Calculated properties

Q: What does r2SCAN+D3(BJ) give for LiAg2Ga (Fm-3m) (on the lattice of LiAg2Al)?
A: The electronic DOS in a window of about ±0.2 eV centered on the Fermi energy is 0.252 states/eV per atom and the mean carrier speed at the Fermi energy is 13.00 10⁵ m/s.

Task: estimate the PBE+D3(BJ) result for ε-indium monoselenide.
Answer: density 5.492 g cm⁻³, average nearest-neighbor distance ⟨d_NN⟩ 2.661 Å, a-axis length 4.036 Å, lattice constant c 16.61 Å and minimum nearest-neighbour distance for In 2.660 Å
In experiments on InSe (P-6m2), a = 4.005, c = 16.64 Å (X-ray diffraction). In experiments on InSe (phase not stated), the density is 5.55 g/cm³.

Q: What does revTPSS give for tetragonal CoNi6Al (P4/mmm)?
A: The electronic DOS in a window of about ±0.2 eV centered on the Fermi energy is 0.982 states/eV per atom, the spin polarization P close to the Fermi level is -59.36 % and the maximum atom-resolved spin moment is 1.831 Bohr magnetons.

Task: estimate the PBE result for tetragonal Fe4Co3Ni (P4/mmm).
Answer: total magnetic moment per atom 2.15 μ_B/atom

Q: What does rev-vdW-DF2 give for Y4Ti3SnO14 (R-3m) (+4.5% shear strain between [1-100] and [11-20])?
A: The theoretical lowest direct bandgap is 2.906 eV.

Task: estimate the PW91 result for a sheet of SnZnSSe (remark: doubtful).
Answer: conduction band minimum below the vacuum level 4.70 eV

Task: estimate the r2SCAN result for hexagonal Ni3Cu (P-6m2).
Answer: total magnetic moment per atom 0.47 μ_B/atom

Task: estimate the HSE06 result for cubic yttrium fluoride (Pm-3m).
Answer: theoretical bandgap 9.21 eV

Task: estimate the LDA (VWN) result for rhombohedral strontium titanate (R3m).
Answer: theoretical lowest direct bandgap 2.308 eV
Experiment gives SrTiO3 (cubic perovskite) a smallest direct gap of 3.75 eV (298 K, Gamma-Gamma).

Task: estimate the r2SCAN result for rhombohedral HfGe4SiN8 (R3m) ((10-10) in-plane biaxial strain of +0.8%).
Answer: lattice constant c 14.43 Å, density 6.973 g cm⁻³, average nearest-neighbor distance ⟨d_NN⟩ 1.935 Å, shortest bond length from N to its first coordination sphere 1.888 Å, maximum first-shell N–neighbour separation r_max 2.055 Å and strain component in the direction normal to (10-10) -0.548 %

Task: estimate the r2SCAN result for monoclinic GaAl7P8 (Pm).
Answer: directional harmonic mean hole mass ⟨1/m_h*⟩⁻¹ 0.439 mₑ

Task: estimate the r2SCAN result for columbite titanium dioxide.
Answer: lowest ω_opt(Γ) (< 0 if imaginary) 154.7 cm-1

Q: What does PBEsol give for monoclinic CdZn3SO3 (Pm) ((001) in-plane biaxial strain of +1.5%)?
A: The volume per atom is 14.9 Å³/atom.

Q: What does r2SCAN give for tetragonal SrPbSn2O6 (P4/mmm)?
A: The formation enthalpy is -2.03 eV per atom.

Task: estimate the r2SCAN result for MnP-type platinum monogermanide (remark: doubtful: it includes the strain energy of another functional's geometry).
Answer: formation enthalpy -0.48 eV per atom
When it is measured, the formation enthalpy is -91 kJ/mol (by direct synthesis calorimetry).

Task: estimate the PBEsol result for orthorhombic iron tetraboride ((010) in-plane biaxial strain of -1.5%).
Answer: a-axis length 4.401 Å, unit-cell edge length b 5.300 Å, lattice constant c 2.947 Å, density 4.787 g cm⁻³, average nearest-neighbor distance ⟨d_NN⟩ 1.758 Å and shortest bond length from B to its first coordination sphere 1.701 Å
Experimentally, FeB4 (orthorhombic Pnnm) has a = 4.579, b = 5.298, c = 2.999 Å (single crystal X-ray diffraction, on the paper's own axes).

Q: What does r2SCAN give for orthorhombic SrTiO2Se (Pmm2)?
A: The lowest ω_opt(Γ) (< 0 if imaginary) is -125.8 cm-1.

Task: estimate the SevenNet-0 (machine-learned potential) result for rhombohedral Ga7CCl12 (R-3) (under 4 GPa pressure).
Answer: volume per atom 20.7 Å³/atom

Task: estimate the PBEsol result for rhombohedral YSc3In3N7 (R3m).
Answer: directional harmonic mean hole mass ⟨1/m_h*⟩⁻¹ 0.409 mₑ

Q: What does WC give for rhombohedral In3AlP4 (R3m)?
A: The volume per atom is 24.4 Å³/atom.

Q: What does PET-MAD-S 1.6 (machine-learned potential) give for Cd6SeTe5 (Cm)?
A: The B_0 is 39 GPa.

Q: What does PBE give for monoclinic Ga3AlNAs3 (Cm)?
A: The formation enthalpy is -0.29 eV per atom.

Q: What does PBEsol give for cubic sodium magnesium fluoride (Pm-3m)?
A: The volume per atom is 11.8 Å³/atom.
As measured, NaMgF3 (Pnma) has a volume of 11.21 Å³/atom (200 K, diffraction).

Task: estimate the HSE06@PBE result for orthorhombic bismuth selenoiodide (Pnma).
Answer: theoretical bandgap 2.13 eV
Experimentally, it has a band gap of 1.29 eV (powder, diffuse reflectance).